DFT (PBEsol) predicts that Sn₂SiGe₃ [Imm2] ((001) in-plane biaxial strain of -0.5%) has an a-axis lattice constant of 4.150 Å, a lattice constant b of 4.170 Å, a lattice parameter c of 17.94 Å, a mass per unit volume of 5.171 g/cc, a mean nearest-neighbour (NN) spacing of 2.515 Å and a minimum first-shell distance around Ge of 2.455 Å. PET-MAD-S 1.6 (machine-learned potential) gives ordered NbAs₀.₂₅P₀.₇₅ [Cm] a mean atomic volume of 16.4 A^3/atom. GFN1-xTB (tight binding) gives Ga₆N₅P [Cm] (uniaxially strained by +4.5% along [010]) a strain-induced change in total energy of 11.19 meV atom⁻¹ and a uniaxial tensile stress (negative in compression) of 5.415 GPa. PBE+D3(BJ) predicts that t-Te has a mean atomic volume of 31.8 A^3/atom. In the lab, it shows a volume of 33.77 Å³/atom (diffraction). DFT (PBEsol) predicts that NbTiO₄ [I4̄m2] ((001) plane strained biaxially by +1.6%, remaining dimensions unchanged) has a net magnetic moment μ of 0.10 μB per atom. vdW-DF-cx gives SnSi5 [Imm2] (-3% biaxial strain in the (001) plane) a minimum optical phonon frequency ω_min at the Γ point (imaginary modes negative) of 72.35 1/cm. DFT-LDA predicts that SnZn₂SiO₆ [R3] ((112̄0) plane strained biaxially by +3%, remaining dimensions unchanged) has a m_e* of 0.23 m₀. mBJ gives Zn₂CdS₃ [P3m1] ((0001) in-plane biaxial strain of +0.8%) a calculated VBM–CBM gap of 3.01 eV.